DFT results

Crystal  Space group  System  Functional  Remark  Result  measured
ordered Ge$_{0.1}$Si$_{0.9}$  I$\bar{4}$  -  PBE  -  m$_h$* (harmonic average over directions) 0.209 m₀; G$_H$ 61.39 GPa; isotropic Young's modulus in the Voigt–Reuss–Hill (VRH) scheme 148.8 GPa; elastic constant C$_{11}$ 158.2 GPa; elastic constant C$_{12}$ 45.09 GPa  -
C1 Si1 Ta1 Ti1  R3m  under 3 GPa  PBE  -  a-axis length 3.061 Å; lattice parameter c 19.87 Å; crystallographic density D$_x$ 8.310 g/cm3; mean distance to the closest neighbouring atom 2.280 Å; min. Si–1NN distance 2.744 Å; longest Si bond length in the first coordination shell 3.061 Å  -
ordered K$_{0.4}$Na$_{0.6}$I  I4/mmm  -  PBEsol  -  elastic Debye temperature θ$_D$ 144.4 K  -
Co-Cu compound Co$_5$Cu  P$\bar{3}$m1  -  PBE  -  magnetic moment per atom 1.36 Bohr magnetons per atom  -
K2NiF4-type Ca$_2$SiO$_4$  -  -  HSE06@PBE  -  calculated min. direct gap 7.211 eV  -
ordered NiSi$_{0.125}$Ge$_{0.875}$  Pm  +1.6% (001) biaxial strain  LDA  doubtful: the average over energy may be far from the value at the Fermi level itself, and can even change the other way  electronic DOS in a window of about ±0.4 eV centered on the Fermi energy 0.300 states/eV per atom  -
ordered Ge$_{0.25}$Si$_{0.75}$O$_2$  P3  +1.6% [0001] uniaxial strain, lateral dimensions fixed  MACE-MPA-0 (machine-learned potential)  -  elastic strain energy 2.832 meV atom⁻¹; uniaxial tensile stress (negative in compression) 3.379 GPa  -
barium silver arsenide BaAgAs  P6$_3$/mmc  -  r²SCAN  -  mean atomic volume 27.8 A^3/atom  volume 27.32 Å³/atom (diffraction)
As1 B6 N5  R32  -  GFN1-xTB (tight binding)  -  lowest q = 0 optical phonon frequency ν$_{opt}$ (minus sign if imaginary) -208.4 1/cm  -
In3AlN3As  Pmmm  -  PET-MAD-S 1.6 (machine-learned potential)  -  mean atomic volume 14.3 A^3/atom  -
BaPbSn2O6  Amm2  -  PBEsol  -  a-axis length 8.199 Å; unit-cell edge length b 5.798 Å; lattice parameter c 5.835 Å; crystallographic density D$_x$ 8.117 g/cm3; mean distance to the closest neighbouring atom 2.160 Å; min. O–1NN distance 2.038 Å  -
NbWS2Se2  P3m1  -0.8% biaxial strain in the (0001) plane  GFN1-xTB (tight binding)  -  mean atomic volume 17.1 A^3/atom  -
Fe-Ir-Pt-Ni compound Fe$_4$Ir$_2$PtNi  C2/m  -  PBE  -  formation energy -0.08 eV atom⁻¹  -
manganese silver gallium silicide Mn$_2$Ag$_4$GaSi  R$\bar{3}$m  -  PBE  -  electronic DOS in a window of about ±0.2 eV centered on the Fermi energy 0.334 states/eV per atom; spin polarization near E$_F$ -15.31 %; max. atomic spin moment m$_s$ 3.880 Bohr magnetons  -
K-Pt-In compound KPtIn  F$\bar{4}$3m  -  SevenNet-0 (machine-learned potential)  -  formation energy -0.15 eV atom⁻¹  -
aluminum nitride AlN  Fm$\bar{3}$m  -1% (001) biaxial strain  PBEsol  -  mean atomic volume 8.2 A^3/atom  unstrained AlN (P63mc): volume 10.43 Å³/atom (diffraction)